When Ti2NbSn (No. 225) is calculated with DFT-PBEsol, the cell volume per atom is 17.3 Å³/atom.
When Fe4Pd5 (No. 139) is calculated with DFT (r2SCAN), the ΔE_f is -0.09 eV per atom.
We ran DFT (r2SCAN) on MnPt5Ge (No. 123) and found that its ρ_calc is 16.66 g cm⁻³, its energy above the lowest-energy combination of other phases is 0 meV/atom, its E_coh per atom is 5.55 eV per atom and its D(E_F) is 0.54 per eV per atom.
When SrCaTi2O6 (Amm2) is calculated with hybrid DFT (HSE06), the magnetic moment is 0.00 μB per atom.
When the (102) surface plane of ZrPt2Si2 (No. 139) is calculated with DFT (r2SCAN), the γ_surf is 1.27 J/m².
We ran DFT (r2SCAN) on MgSn2O3 (No. 148) and found that its calculated E_g^dir is 2.42 eV.
When Th2S3-type Ti2O3 is calculated with r²SCAN+U, the magnetic moment is 0.00 μB per atom.
We ran DFT (r2SCAN) on the (101) surface plane of Ru2WSi (No. 123) (remark: perhaps lowered by a distortion) and found that its γ_surf is 2.71 J/m².
We ran DFT (r2SCAN) on the (110) surface plane of PdZn3 (No. 139) and found that its workfunction is 4.45 eV.
When Gd(OH)2Cl (P21/m) is calculated with DFT (r2SCAN), the ρ_calc is 5.19 g cm⁻³, the energy above the lowest-energy combination of other phases is -47 meV/atom and the E_coh per atom is 4.86 eV per atom.
We ran the study of a defect (r²SCAN+rVV10, against HSE06's band edges) on Ag incorporated on the Zn sublattice in ordered Mg0.5Zn0.5Te (No. 115) and found that its defect formation energy for a midgap Fermi level, minimized over the allowed atomic chemical potentials is 0.10 eV.
We ran RPBE on CaAuBi (F-43m) (compare: mixture) and found that its volume calculated with the RPBE functional is 29.31 Å³/atom and its RPBE formation energy is -0.714 eV per atom. Experiment gives CaAuBi (F-43m) a volume of 26.80 Å³/atom (diffraction).
When Sc4GaTe (No. 62) is calculated with r²SCAN+rVV10, the cell volume per atom is 22.0 Å³/atom.
When CuPt-ordered GaAs0.5P0.5 is calculated with DFT (r2SCAN), the electronic dielectric permittivity ε_el (r2SCAN meta-GGA) is 10.33.
When Cu2CdSiSe3S (No. 31) is calculated with DFT (r2SCAN), the ΔE_f is -0.52 eV per atom.
When MgZr8 (No. 63) is calculated with DFT (r2SCAN), the calculated E_gap is 0.00 eV.
When LiHf4N5 (I4/m) is calculated with r²SCAN+rVV10, the ΔE_f is -1.93 eV per atom.
When the (10-14) surface plane of ordered DySe0.5S0.5 (No. 166) is calculated with DFT (r2SCAN), the γ_surf is 0.67 J/m².
When DyHg3 (P63/mmc) is calculated with DFT (r2SCAN), the cell volume per atom is 23.2 Å³/atom.
We ran DFT (r2SCAN) on monoclinic MoO2 and found that its rigidity modulus is 133 GPa and its modulus of elasticity is 345 GPa.
When ordered Hg0.5Cd0.5O (No. 12) is calculated with HSE06 with spin-orbit coupling where it matters, at 300 K, the m*_DOS,e (HSE06) is 0.38 m0.
We ran r²SCAN+rVV10 on KLuTe2 (R-3m) and found that its ρ_calc is 5.78 g cm⁻³, its energy above the lowest-energy combination of other phases is -154 meV/atom and its E_coh per atom is 4.20 eV per atom.
We ran DFT (r2SCAN) on Ba12Ru3VO28 (No. 1) (remark: the magnetic order is undecided) and found that its magnetic moment is 0.07 μB per atom.
We ran the study of doping limits (r²SCAN+rVV10, against HSE06's band edges) on Hg5Ga2Se8 (No. 119) and found that its upper limit of the Fermi level under n-type doping, measured down from the CBM is -0.37 eV and its E_F − E_V at the p-type doping limit is 0.56 eV.